Simulation summary

PtSiCSn in Pmm2 by MACE-MPA-0 (machine-learned potential) → lowest optical phonon at the zone centre (negative if imaginary) 29.49 cm⁻¹
Lu2CrAlO6 in P4/mmm by r2SCAN+SOC (remark: not the ground state) → largest spin moment on one atom 2.717 μB, largest orbital moment on one atom, in size 0.020 μB
Sr2AgCuS2F2 in P-4m2 by optB88-vdW → calculated smallest direct gap 1.294 eV
PuCoC2 in Amm2, (001) biaxial strain, ε = +1.5% by PBEsol → net moment 1.20 μB per atom
ordered HgS0.25Te0.75 in P-43m by r2SCAN+D3(BJ) → volume 32.5 Å³ per atom
C48H20Cl4 in P-1, at 2 GPa by rVV10 → longest distance from H to its first shell of neighbours 1.090 Å, change in volume -9.702 %
SiI3 in R-3 by HSE06+D3 (remark: doubtful: two programs disagree under rev-vdW-DF2) → volume 45.4 Å³ per atom [observed: volume = 40.90 Å³/atom (173 K, diffraction)]
MgCu2-type PuNi2 by PBEsol → density 14.15 g/cm³, mean distance to the nearest neighbour 2.608 Å, lattice constant a 6.975 Å, mean distance from the Ni site to its 6 nearest neighbours 2.466 Å [observed: density = 13.1 g/cm³ (Cu2Mg type, X-ray), a = 7.14 Å (Cu2Mg type, in Pu-Ni-C alloys, little carbon solubility, X-ray powder diffraction)]
SrCd5P4 in P-3m1 by HSE06 (remark: doubtful: it includes the strain energy of another functional's geometry) → energy of formation -0.34 eV per atom
ordered MoReS1.5Te2.5 in P3m1, under an applied pressure of 1 GPa by r2SCAN+rVV10 → density of states within about 0.4 eV of the Fermi level 0.360 states/eV per atom, spin polarisation near the Fermi level 26.30 %, largest spin moment on one atom 0.722 μB
Pt6FeIr in P-3m1 by PBEsol → energy of formation -0.01 eV per atom
Cu2InGa4 in C2/m, (100)-plane biaxial strain: +3%, cell clamped out of plane by PET-OMAD-S (machine-learned potential) → energy relative to the unstrained cell 12.67 meV/atom, mean in-plane stress, positive in tension 3.688 GPa